CsUF6 (R-3): calculated and measured properties

### Formation energy
| source | value | notes |
|---|---|---|
| expt. | -2739 kJ/mol, or -3.549 eV/atom | formation enthalpy, 298.15 K, solution calorimetry |
| r²SCAN+rVV10 | -3.74 eV/atom | calculated |
| GGA-PBEsol | -3.433 eV/atom | calculated |
| r²SCAN+U | -3.681 eV/atom | calculated |
| r²SCAN | -3.73 eV/atom | calculated |
| HSE | -3.739 eV/atom | calculated |
| SevenNet-0 (machine-learned potential) | -3.443 eV/atom | calculated |

### Lattice constant c
| source | value | notes |
|---|---|---|
| expt. | 8.39 Å | rhombohedral |
| expt. | 8.43 Å | rhombohedral |
| GGA-PBEsol | 8.307 Å | calculated |

### Lattice constant a
| source | value | notes |
|---|---|---|
| expt. | 8.04 Å | rhombohedral |
| GGA-PBEsol | 8.039 Å | calculated |

### Volume
| source | value | notes |
|---|---|---|
| expt. | 19.58 Å³/atom | diffraction |
| LDA+U | 17.15 Å³/atom | calculated |
| SOGGA | 19.42 Å³/atom | calculated |
| PBEsol+U | 19.55 Å³/atom | calculated |
| HSE | 20.73 Å³/atom | calculated |
| r²SCAN | 19.24 Å³/atom | calculated |
| revM06 | 18.11 Å³/atom | calculated |
| GGA-PBEsol | 19.37 Å³/atom | calculated |
| optPBE-vdW | 19.47 Å³/atom | calculated |
| r²SCAN+U | 19.26 Å³/atom | calculated |
| SevenNet-0 (machine-learned potential) | 20.92 Å³/atom | calculated |
| r²SCAN+rVV10 | 18.16 Å³/atom | calculated |
| HISS | 20.84 Å³/atom | calculated |